DFT results

1T-stannic selenide in P-3m1, #164, +2.25% uniaxial strain along [11-20] / PBE+D3(BJ) / lowest Γ-point phonon frequency excluding acoustic modes (imaginary reported as negative): 123.8 cm-1
InLiAsCl in P-6m2, #187 / PET-MAD-S 1.6 (machine-learned potential) / lowest Γ-point phonon frequency excluding acoustic modes (imaginary reported as negative): -126.4 cm-1
ordered K0.5Li0.5Ta0.5Nb0.5S3 in R3, #146 / SevenNet-0+D3(BJ) (machine-learned potential) / lowest Γ-point phonon frequency excluding acoustic modes (imaginary reported as negative): 32.92 cm-1
GaAlAs2 in P3m1 / DFT-PBE / lowest Γ-point phonon frequency excluding acoustic modes (imaginary reported as negative): 51.46 cm-1
wurtzite zinc monoselenide in P63mc, #186, -1.5% biaxial strain in the (0001) plane / DFT-PBEsol / lowest Γ-point phonon frequency excluding acoustic modes (imaginary reported as negative): 48.97 cm-1
WSeTe, sheet, +2.25% uniaxial strain along a shortest lattice vector / rev-vdW-DF2 / lowest Γ-point phonon frequency excluding acoustic modes (imaginary reported as negative): 134.2 cm-1
silver metaniobate in Pm-3m, #221 / DFT-PBEsol / lowest Γ-point phonon frequency excluding acoustic modes (imaginary reported as negative): -180.1 cm-1
WTi in P21/m, #11, +1% biaxial strain in the (001) plane / PET-MAD-S 1.6 (machine-learned potential) / lowest Γ-point phonon frequency excluding acoustic modes (imaginary reported as negative): 128.8 cm-1
Sn2ZrBa3O9 in P-3m1, #164 / DFT-PBE / lowest Γ-point phonon frequency excluding acoustic modes (imaginary reported as negative): 89.27 cm-1
ordered Hf0.25Zr0.25Ti0.5S2 in P3m1, #156 / PET-MAD-S 1.6+D3(BJ) (machine-learned potential) / lowest Γ-point phonon frequency excluding acoustic modes (imaginary reported as negative): 20.16 cm-1
Hf3Si3N8 in R3 / PET-MAD-S 1.6+D3(BJ) (machine-learned potential) / lowest Γ-point phonon frequency excluding acoustic modes (imaginary reported as negative): 77.65 cm-1
WAl in Cmmm, #65 / MACE-MPA-0 (machine-learned potential) / lowest Γ-point phonon frequency excluding acoustic modes (imaginary reported as negative): 80.55 cm-1
LuOBiS2 in P4/nmm, on the lattice of LaOBiS2 / PBE+D3(BJ) / lowest Γ-point phonon frequency excluding acoustic modes (imaginary reported as negative): -60.54 cm-1
C7Sn in P3m1 / DFT-PBEsol / lowest Γ-point phonon frequency excluding acoustic modes (imaginary reported as negative): 47.60 cm-1
Al6La in Pm-3m, #221 / DFT-PBEsol / lowest Γ-point phonon frequency excluding acoustic modes (imaginary reported as negative): -100.0 cm-1
Sn3Ni3Sb in Cm, #8 / PET-OMat-S (machine-learned potential) / lowest Γ-point phonon frequency excluding acoustic modes (imaginary reported as negative): 91.37 cm-1
PbSrCl4 in P4/nmm, #129 / PET-MAD-S 1.6+D3(BJ) (machine-learned potential) / lowest Γ-point phonon frequency excluding acoustic modes (imaginary reported as negative): -58.25 cm-1
AgHf2 in I4/mmm, #139 / DFT-r2SCAN / lowest Γ-point phonon frequency excluding acoustic modes (imaginary reported as negative): 106.1 cm-1
ordered In0.25Al0.75N in P3m1, #156, -1.5% biaxial strain in the (0001) plane, other dimensions held / DFT-PBEsol / lowest Γ-point phonon frequency excluding acoustic modes (imaginary reported as negative): 91.99 cm-1 / mean high-frequency relative permittivity: 5.316
Nb2SnS6 in P-3m1, #164, on the lattice of SnPt2S6 / PBE+D3(BJ) / lowest Γ-point phonon frequency excluding acoustic modes (imaginary reported as negative): 50.89 cm-1
Ga3InN3As in P3m1, #156 / GFN1-xTB (tight binding) / lowest Γ-point phonon frequency excluding acoustic modes (imaginary reported as negative): 43.68 cm-1
yttrium monoaluminate in R-3c, #167, +0.75% biaxial strain in the (0001) plane / SevenNet-0+D3(BJ) (machine-learned potential) / lowest Γ-point phonon frequency excluding acoustic modes (imaginary reported as negative): -29.23 cm-1
NiAs-type PbPt / DFT-r2SCAN / lowest Γ-point phonon frequency excluding acoustic modes (imaginary reported as negative): 70.23 cm-1
alpha-GaPO4 in P3121, at 8 GPa / DFT (LDA) / lowest Γ-point phonon frequency excluding acoustic modes (imaginary reported as negative): 53.82 cm-1 / mean high-frequency relative permittivity: 3.033 / static refractive index n(0) averaged over directions: 1.742 / optical anisotropy Δn (n_e − n_o): 0.022 [experimental value: GaPO4 (P3121) at ambient pressure: electronic permittivity 2.57 (optical); GaPO4 (quartz type, P3121) at ambient pressure: refractive index 1.603 (at 589 nm)]
ordered TaAs1.5P0.5 in Cm, #8 / DFT-PBEsol / lowest Γ-point phonon frequency excluding acoustic modes (imaginary reported as negative): 125.9 cm-1
ordered Cd0.2Zn0.8O in Imm2, #44 / MACE-MPA-0 (machine-learned potential) / lowest Γ-point phonon frequency excluding acoustic modes (imaginary reported as negative): 58.76 cm-1
BaSnHfTiO6 in F-43m / DFT-r2SCAN / lowest Γ-point phonon frequency excluding acoustic modes (imaginary reported as negative): -151.0 cm-1
ordered Cd0.5Hg0.5S0.5Te0.5 in P4/mmm, #123 / DFT-PBEsol / lowest Γ-point phonon frequency excluding acoustic modes (imaginary reported as negative): -41.73 cm-1
CuNaSe in P4/nmm, #129, +2.4% uniaxial strain along [110] / RPBE / lowest Γ-point phonon frequency excluding acoustic modes (imaginary reported as negative): 42.40 cm-1
Ni3Nb4P8 in P-4m2, #115 / SevenNet-l3i5 (machine-learned potential) / lowest Γ-point phonon frequency excluding acoustic modes (imaginary reported as negative): 55.28 cm-1
gallium monoarsenide in P63mc, #186, on the lattice of InAs / r2SCAN+D3(BJ)-ATM / lowest Γ-point phonon frequency excluding acoustic modes (imaginary reported as negative): 66.50 cm-1
Al4GaBN6 in P3m1, #156 / PET-OMat-S (machine-learned potential) / lowest Γ-point phonon frequency excluding acoustic modes (imaginary reported as negative): 100.6 cm-1